RbNiPF6 (P3) by HSE06 => volume 18.4 A^3/atom
HgSnSe (Cmme) by OFR2 => volume 26.3 A^3/atom
Ir4Mg3In5 (P-43m) by OFR2 => volume 20.4 A^3/atom
Li2SrSiO4 (I-42m) by HSE06 => volume 11.2 A^3/atom
rhombohedral WS<sub>2</sub>, +1.5% isotropic strain within the (0001) plane by PET-OMat-S+D3(BJ) (machine-learned potential) => volume 18.0 A^3/atom [expt.: unstrained WS2 (R3m): volume 17.74 Å³/atom (diffraction)]
MgLaZn2In (F222) by rev-vdW-DF2 => volume 22.4 A^3/atom
TaPd<sub>2</sub> (No. 71) by PBEsol => volume 15.3 A^3/atom [expt.: volume 15.36 Å³/atom (diffraction)]
Ca<sub>3</sub>La<sub>4</sub>O<sub>9</sub> (No. 155) by MACE-MPA-0 (machine-learned potential) => volume 17.9 A^3/atom
Sr<sub>2</sub>BiI (No. 166) by r2SCAN => volume 41.3 A^3/atom
LaPo (Fm-3m) by HSE06 => volume 36.1 A^3/atom
B5N4Sb (I-4) by r2SCAN => volume 8.0 A^3/atom
B1 PbSe by GFN1-xTB (tight binding) => volume 26.0 A^3/atom [expt.: volume 28.71 Å³/atom (diffraction)]
Ca2Rh3As (R-3m), +1% biaxial strain in the (0001) plane by mBEEF => volume 17.7 A^3/atom
K<sub>2</sub>CaCdSb<sub>2</sub> (No. 115), -1.2% [100] uniaxial strain by r²SCAN+rVV10+SOC => volume 33.8 A^3/atom
ordered BaSn<sub>0.5</sub>Ge<sub>0.5</sub> (No. 38), +0.75% isotropic strain within the (001) plane by HSEsol => volume 35.5 A^3/atom
2H-CuAlO2 (P63/mmc), at 12 GPa by PET-MAD-S 1.6 (machine-learned potential) => volume 9.3 A^3/atom [expt.: CuAlO2 (P63/mmc) at ambient pressure: volume 9.99 Å³/atom (diffraction)]
ZrTe2 (R-3m), -2.4% uniaxial strain along [11-20] by HSE06+D3(BJ) => volume 28.6 A^3/atom
SrMgS<sub>2</sub> (No. 123) by PBEsol => volume 22.7 A^3/atom
BaPtS (No. 194) by PET-OMAD-S (machine-learned potential) => volume 22.9 A^3/atom
SiH (R-3m) by r²SCAN+D3(BJ) => volume 15.7 A^3/atom [expt.: SiH (P-3m1): volume 17.15 Å³/atom (diffraction)]
Zn<sub>7</sub>STe<sub>6</sub> (No. 166) by PBEsol => volume 21.6 A^3/atom
Y<sub>2</sub>ZrN<sub>3</sub> (No. 164) by LDA => volume 13.0 A^3/atom
Hg<sub>6</sub>S<sub>2</sub>Se<sub>3</sub>Te (No. 156) by r²SCAN+rVV10 => volume 28.8 A^3/atom
Cu<sub>4</sub>SnPbSe<sub>6</sub> (No. 8) by HSE06 => volume 24.0 A^3/atom
Hf<sub>4</sub>W (No. 87) by PBEsol => volume 20.2 A^3/atom
YCuTe2 (Cm) by MS-PBEl => volume 28.1 A^3/atom
ordered Mg<sub>0.5</sub>Zn<sub>0.5</sub>SnSe<sub>1.5</sub>Te<sub>0.5</sub> (No. 8) by AM05 => volume 27.1 A^3/atom
PbLaS<sub>2</sub>F (No. 129) by vdW-DF-cx => volume 23.6 A^3/atom
ordered Cd<sub>0.5</sub>Mg<sub>0.5</sub>S (No. 31), +2.4% [001] uniaxial strain by r2SCAN => volume 24.1 A^3/atom
YCuOS (No. 129), pressurized to 5 GPa by r²SCAN+SOC => volume 14.5 A^3/atom
MgHf<sub>3</sub>N<sub>4</sub> (No. 221) by MACE-MPA-0 (machine-learned potential) => volume 11.3 A^3/atom
ordered HgBr<sub>0.5</sub>I<sub>0.5</sub> (No. 101) by HSE06+D3(BJ) => volume 31.7 A^3/atom